Computed values

Compound & Symmetry & System & Method & Remark & Result & lab value \\
\hline
stibnite Sb2S3 & Pnma & -1.5% biaxial strain in the (100) plane & MACE-MPA-0+D3(BJ) (machine-learned potential) & - & average volume per atom 23.6 Å³ per atom & unstrained Sb2S3 (Pnma): volume = 24.16 Å³/atom (diffraction) \\
Ni2Ir4GaAl & P4/mmm & - & MACE-MPA-0 (machine-learned potential) & - & heat of formation -0.26 eV atom⁻¹ & - \\
orthorhombic Ca$_{2}$SiSe$_{4}$ & Cmmm & - & r2SCAN meta-GGA & - & 589 nm reflectivity 20.78 %; refractive index n (λ = 589 nm) 2.653; imaginary refractive index (589 nm) 0.227; refractive index n (λ = 193 nm) 2.118; imaginary refractive index (193 nm) 2.010 & - \\
wakefieldite (VYO$_{4}$) & - & under biaxial strain of -1% in the (100) plane & DFT (PBEsol) & - & elastic strain energy 2.966 meV per atom; mean in-plane normal stress in the tension-positive convention -3.491 GPa & - \\
rhombohedral ZnLuPO & R$\bar{3}$m & +2.4% uniaxial strain parallel to [0001] & DFT (PBEsol) & - & theoretical min. direct gap 0.772 eV & - \\
cubic Ir$_{4}$ScMg & F$\bar{4}$3m & - & DFT-LDA & - & bulk elastic modulus 249 GPa & - \\
SrNa2S2 & P-3m1 & - & r2SCAN meta-GGA & doubtful & harmonic mean of the directional hole effective masses 0.949 m_0 & - \\
tetragonal Ga$_{3}$Co$_{4}$Cr & P4/mmm & pressurized to 8 GPa & DFT (PBEsol) & - & lattice parameter a 2.808 Å; length of lattice vector c 11.15 Å; mass density 9.383 g/cm3; average nearest-neighbor distance 2.418 Å; shortest bond length from Cr to its first coordination sphere 2.394 Å; maximum first-shell bond length around chromium 2.394 Å & - \\
rhombohedral Li$_{3}$SbS$_{3}$ & R$\bar{3}$ & - & r2SCAN meta-GGA & - & electron band mass 0.86 m_0 & - \\
tetragonal SrNa$_{4}$Te$_{2}$F$_{2}$ & P4/mmm & pressurized to 1 GPa & rev-vdW-DF2 & doubtful: the gap is so narrow that the bands may be inverted & harmonic mean of the directional hole effective masses 1.004 m_0 & - \\
Ta5Au & C2/m & - & SG4 & - & mean density of states in a window of roughly ±0.2 eV centred on E$_{F}$ 0.802 states/eV per atom & - \\
Ca3Fe2O6 & R-3c & - & r2SCAN meta-GGA & - & average volume per atom 11.3 Å³ per atom & - \\
orthorhombic Sn$_{2}$In$_{3}$IrScY$_{2}$ & Amm2 & - & vdW-DF & - & mean density of states in a window of roughly ±0.2 eV centred on E$_{F}$ 0.301 states/eV per atom & - \\
InGaS3 & P63/mmc & - & HSE03 & - & theoretical min. direct gap 0.688 eV & InGaS3 (P61): band gap = 2.73 eV (imaging spectroscopic ellipsometry) \\
monoclinic TiZrN$_{2}$ & C2/m & -4.5% uniaxial strain parallel to [100] & r2SCAN meta-GGA & - & average volume per atom 10.7 Å³ per atom & - \\
tetragonal Hf$_{2}$O & P4$_{2}$/mnm & - & WC & - & theoretical E$_{gap}$ 0.00 eV & - \\
orthorhombic CCl$_{2}$F$_{2}$ & Fdd2 & pressurized to 2 GPa & HSE06+D3 & - & maximum first-shell bond length around chlorine 1.732 Å; relative volume variation -16.75 % & - \\
cubic La$_{2}$AsSb & Fd$\bar{3}$m & - & HSE06 hybrid DFT & doubtful: it includes the strain energy of another functional's geometry & total energy with respect to the R$\bar{3}$m-ordered phase 0.028 meV per atom & - \\
cubic MgCa & Pm$\bar{3}$m & - & DFT-LDA & - & bulk elastic modulus 29 GPa & - \\
orthorhombic FeB & Cmcm & +0.5% uniaxial strain parallel to [010] & r²SCAN-L & - & mean density of states in a window of roughly ±0.2 eV centred on E$_{F}$ 0.718 states/eV per atom; average Fermi velocity 2.961 10⁵ m/s; near-E$_{F}$ spin polarization -43.18 %; largest on-site spin moment 1.487 μB & unstrained FeB (Pnma): ordered moment = 1.1 μB (for Fe, 4 K, magnetisation) \\
tetragonal HgLiFrSe$_{2}$ & I$\bar{4}$m2 & - & PET-MAD-S 1.6 (machine-learned potential) & - & heat of formation -1.02 eV atom⁻¹ & - \\
Mn2IrCo2AuAl2 & Imma & - & SCAN+rVV10 & doubtful: it includes the strain energy of another functional's geometry & heat of formation -0.59 eV atom⁻¹ & - \\
monoclinic Mo$_{6}$CoTa$_{2}$ & C2/m & - & DFT (PBEsol) & - & mean density of states in a window of roughly ±0.2 eV centred on E$_{F}$ 0.869 states/eV per atom; near-E$_{F}$ spin polarization 4.99 %; largest on-site spin moment 1.251 μB & - \\
hexagonal GaPt$_{2}$La & P6$_{3}$/mmc & - & HSE06 hybrid DFT & doubtful & mean density of states in a window of roughly ±0.2 eV centred on E$_{F}$ 0.379 states/eV per atom & - \\